Compound  Symmetry  System  Theory  Remark  Result  measured
cubic LaScAgGa(110) surface  F-43m, No. 216  12.6 Å film  PET-MAD-S 1.6 (machine-learned potential)  -  surface energy 0.92 J/m2  -
tetragonal BeAg2SnSe4  I-4, No. 82  -  DFT (PBEsol)  -  formation energy -0.34 eV/atom  -
cubic CaCu3Si4O12  Im-3, No. 204  -  GAM  -  net magnetic moment 0.15 μB/atom  -
tetragonal Zr8Cu(001) surface  I4/mmm, No. 139  6.3 Å film  vdW-DF3-opt2  -  density of states within about 0.2 eV of the Fermi level 1.446 states/eV per atom  -
Mg2Zn5O7  C2/m  Ag substituting for Zn (site 1 of 3), 1 in 15  r2SCAN+D3(BJ)  -  substitution energy 3.83 eV  -
orthorhombic ordered Cd0.5Hg0.5Te(100) surface  Pnma, No. 62  11.6 Å film  DFT-LDA  -  ionization energy 5.21 eV  -
rhombohedral Al3Ga3PAs5  R3, No. 146  -  DFT-LDA  -  hole mass (harmonic mean over directions) 0.192 m_e  -
SrFeN2  -  film, in (110) orientation,, about 9 Å thick (on the ordered crystal's own axes), with As for the outermost N  DFT (PBEsol)  -  work function 3.18 eV  -
CaCu2Sb2O4Se2  I4/mmm  neutral Cu vacancy, 44-atom cell  r2SCAN+D3(BJ)-ATM  -  density of states within about 0.4 eV of the Fermi level 0.363 states/eV per atom  -
Ba6O5F  C2/m  (010) surface, 17.4 Å film  HISS  doubtful: it includes the strain energy of another functional's geometry  surface energy 0.88 J/m2  -
orthorhombic Sc2InF7  Cmmm, No. 65  zirconium on the scandium site (Zr_Sc), 1 in 8  DSH  -  calculated widest gap near the Fermi level 3.534 eV; calculated gap between filled and empty levels 2.784 eV; net spin moment of the cell 1 μB; largest spin moment on one atom 0.538 μB  -
Ag2HfCl6  -  free-standing 2D crystal  HSE06 hybrid DFT  -  ionization energy 7.92 eV  -
monoclinic Cs2LaBiSe4  P2/m, No. 10  -  DFT (PBEsol)  -  elastic Debye temperature 185.2 K  -
tetragonal Ga2Te5  I4/m, No. 87  -  TASK  -  calculated widest gap near the Fermi level 1.746 eV; calculated gap between filled and empty levels 1.746 eV  Ga2Te5 (I4/m): smallest direct gap 1.36 eV (film, optical absorption corrected for scattering)
hexagonal YNi3Si2  P6_3/mmc, No. 194  -  DFT (PBEsol)  -  formation energy -0.79 eV/atom  -
monoclinic Ga2V2O7  C2/m, No. 12  -  PET-OMat-S (machine-learned potential)  -  lowest optical phonon at the zone centre (negative if imaginary) 62.20 cm⁻¹  -
tetragonal Ca4BiTe2I  I4/mmm, No. 139  neutral interstitial hydrogen (H_i), 32-atom cell, from the pure elements  SevenNet-0 (machine-learned potential)  -  formation energy 0.17 eV  -
tetragonal Ti3Rh2Au  P4/mmm, No. 123  manganese on the titanium site (Mn_Ti) (next to 8 Rh and 4 Ti), 1 in 12  HSE06 hybrid DFT  -  density of states within about 0.4 eV of the Fermi level 0.440 states/eV per atom; spin polarisation near the Fermi level 22.82 %; net spin moment of the cell 14.15 μB; largest spin moment on one atom 4.305 μB  -
hexagonal SrZnSi  P-6m2, No. 187  -  PET-OMat-S (machine-learned potential)  -  elastic constant C44 27.52 GPa; Poisson's ratio (Hill average) 0.205; longitudinal speed of sound in a polycrystal 4.841 km/s; transverse speed of sound in a polycrystal 2.950 km/s; elastic Debye temperature 334.7 K  -
trigonal HfRhGe  P31m, No. 157  zinc on the germanium site (Zn_Ge) (next to 3 Hf and 6 Rh), 1 in 9  rVV10  doubtful: it includes the strain energy of another functional's geometry  substitution energy 0.32 eV  -
monoclinic Ge2SbTe4(110) surface  C2/m, No. 12  3.9 Å film  HSEsol  doubtful: it includes the strain energy of another functional's geometry  surface energy 0.26 J/m2  -
orthorhombic YSO  Cmce, No. 64  neutral native oxygen interstitial (O_i), 36-atom cell, from the pure elements  r2SCAN meta-GGA  -  formation energy -0.82 eV  -
monoclinic Na2Li2V4SeS7  Cm, No. 8  -  r2SCAN meta-GGA  -  volume 15.7 Å³/atom  -
trigonal MgO  P3m1, No. 156  nitrogen on the oxygen site (N_O) (site 4 of 6), 1 in 24  DD-RSH-CAM  doubtful  calculated widest gap near the Fermi level 4.994 eV  undoped MgO (phase not stated): band gap 7.8 eV (bulk value, approximate)
rhombohedral Ga2Al3PAs4  R3m, No. 160  beryllium on the aluminum site (Be_Al) (site 2 of 3), 1 in 21  r2SCAN meta-GGA  -  substitution energy 1.46 eV  -
monoclinic ordered GaP0.375As0.625  Cm, No. 8  neutral phosphorus on the arsenic site (P_As) (site 2 of 5), 32-atom cell, from the pure elements  OFR2  doubtful: it includes the strain energy of another functional's geometry  formation energy -0.11 eV  -
rhombohedral Cr2TaNbC4  R-3m, No. 166  tungsten on the niobium site (W_Nb), 1 in 4  r2SCAN meta-GGA  -  density of states within about 0.4 eV of the Fermi level 0.354 states/eV per atom; spin polarisation near the Fermi level 22.63 %; largest spin moment on one atom 2.369 μB  -
cubic Mg4SeO3  Pm-3m, No. 221  -  DFT (PBEsol)  -  longitudinal speed of sound in a polycrystal 7.605 km/s; transverse speed of sound in a polycrystal 4.601 km/s; elastic Debye temperature 651.6 K  -
monoclinic Ge3SiC  Cm, No. 8  -  MACE-MPA-0 (machine-learned potential)  -  shear modulus (Hill average) 37.06 GPa; Young's modulus (Hill average) 99.45 GPa; Poisson's ratio (Hill average) 0.342; Vickers hardness (empirical estimate) 5.597 GPa; longitudinal speed of sound in a polycrystal 5.588 km/s; transverse speed of sound in a polycrystal 2.741 km/s  -
AgSnMnTe3  -  film, in (001) orientation,, about 9 Å thick (on the ordered crystal's own axes), with S for the outermost Te  DFT-LDA  -  largest spin moment on one atom 4.192 μB  -
tetragonal MoIr3Al2(110) surface  P4/mmm, No. 123  6.1 Å film  vdW-DF3-opt1  doubtful: it includes the strain energy of another functional's geometry  surface energy 2.75 J/m2  -
cubic MgPtCu4  F-43m, No. 216  silver on the magnesium site (Ag_Mg), 1 in 4  TM  doubtful: the cell isn't fully relaxed  density of states within about 0.4 eV of the Fermi level 0.355 states/eV per atom  -